{"formula": "RuCuAl₂", "sg": "Cmmm", "xc": "SCAN", "density of states within about 0.4 eV of the Fermi level [states/eV per atom]": 0.290}
{"formula": "orthorhombic zinc silicon nitride", "case": "under uniaxial strain of +0.75% in the [100] direction", "xc": "PBEsol", "volume [Å³ per atom]": 10.3}
{"formula": "rock-salt CdS", "sg": "Fm-3m", "xc": "PET-OMat-S (machine-learned potential)", "volume [Å³ per atom]": 20.8, "experiment": "CdS (F-43m): volume = 24.81 Å³/atom (diffraction)"}
{"formula": "B1 calcium selenide", "case": "under 0.5 GPa pressure", "xc": "r2SCAN+D4", "remark": "without LO-TO splitting", "top optical phonon [cm⁻¹]": 187, "experiment": "CaSe (Fm-3m) at ambient pressure: highest zone-centre phonon = 168 cm⁻¹ (single crystal, infrared reflection)"}
{"formula": "AgAlSSe", "sg": "Cc", "xc": "PBE", "lattice constant a [Å]": 8.317, "lattice constant b [Å]": 8.329, "lattice constant c [Å]": 6.752, "density [g/cm³]": 4.371, "mean distance to the nearest neighbour [Å]": 2.385, "β of the conventional cell [°]": 127.0}
{"formula": "MnFeNi6", "sg": "P4/mmm", "case": "-2% biaxial strain in the (001) plane", "xc": "PBEsol", "lattice constant a [Å]": 3.429, "lattice constant c [Å]": 7.157, "density [g/cm³]": 9.136, "mean distance to the nearest neighbour [Å]": 2.425, "shortest distance from Ni to its first shell of neighbours [Å]": 2.425, "longest distance from Ni to its first shell of neighbours [Å]": 2.496}
{"formula": "Ba₂TiMoO₆", "sg": "Fm3̄m", "xc": "PBE", "volume [Å³ per atom]": 13.3}
{"formula": "ZrAlN₂", "sg": "P3̄m1", "xc": "PBE", "density of states within about 0.2 eV of the Fermi level [states/eV per atom]": 0.248}
{"formula": "fcc nickel", "xc": "r2SCAN", "bulk modulus [GPa]": 216, "experiment": "bulk modulus = 186 GPa"}
{"formula": "ScBCO", "case": "ultrathin sheet, with the lattice vectors of InBCO", "xc": "HSE03", "calculated smallest direct gap [eV]": 0.995}
{"formula": "HfPdSi₂", "sg": "Pmma", "xc": "PBE", "density of states within about 0.2 eV of the Fermi level [states/eV per atom]": 0.481}
{"formula": "VGe₃", "sg": "Pm3̄n", "xc": "PBEsol", "density of states within about 0.2 eV of the Fermi level [states/eV per atom]": 0.550, "largest spin moment on one atom [μB]": 1.359}
{"formula": "Rh₂Cu", "sg": "I4/mcm", "case": "+1.5% biaxial strain parallel to (100)", "xc": "LDA", "density of states within about 0.2 eV of the Fermi level [states/eV per atom]": 1.805, "spin polarisation near the Fermi level [%]": 1.76, "largest spin moment on one atom [μB]": 0.618}
{"formula": "Pb₃S₂Se", "sg": "I4/mmm", "case": "+0.5% biaxial strain parallel to (001)", "xc": "PBEsol", "remark": "without LO-TO splitting", "top optical phonon [cm⁻¹]": 188}
{"formula": "NbTi₃O₈", "sg": "C2/m", "case": "+1.2% biaxial strain parallel to (001)", "xc": "PBEsol", "calculated band gap [eV]": 0.00}
{"formula": "Hf9Zr", "sg": "P-6m2", "xc": "PBEsol", "lattice constant a [Å]": 3.161, "lattice constant c [Å]": 25.00, "density [g/cm³]": 13.03, "mean distance to the nearest neighbour [Å]": 3.088}
{"formula": "CuInF₄", "sg": "R3̄m", "xc": "PBE", "net moment [μB per atom]": 0.02}
{"formula": "NaSrTa₂O₆", "sg": "Cmmm", "case": "+2% biaxial strain parallel to (001)", "xc": "PET-OMAD-S (machine-learned potential)", "remark": "doubtful", "energy relative to the unstrained cell [meV/atom]": 10.45, "mean in-plane stress, positive in tension [GPa]": 7.248}
{"formula": "manganese phosphorus triselenide (MnPSe₃)", "sg": "C2/m", "xc": "rev-vdW-DF2", "calculated smallest direct gap [eV]": 0.677, "experiment": "MnPSe3 (R-3): optical gap = 2.5 eV"}
{"formula": "TiPS₃", "sg": "R3̄", "case": "-1% biaxial strain parallel to (0001)", "xc": "PBE+D3(BJ)", "strain normal to the (0001) plane [%]": 0.870}
{"formula": "Sn₂NCl", "sg": "R3̄m", "xc": "PET-OMAD-S (machine-learned potential)", "volume [Å³ per atom]": 19.8}
{"formula": "SnGeSi4N8", "sg": "Pm", "case": "+1.2% uniaxial strain along [100]", "xc": "PET-OMAD-S (machine-learned potential)", "volume [Å³ per atom]": 11.7}
{"formula": "HfVNb2N4", "sg": "P2/m", "xc": "PBE", "density of states within about 0.2 eV of the Fermi level [states/eV per atom]": 0.544}
{"formula": "cubic perovskite cesium tin bromide", "case": "under uniaxial strain of -2% in the [110] direction", "xc": "PBE+D3(BJ)", "remark": "without LO-TO splitting", "top optical phonon [cm⁻¹]": 62}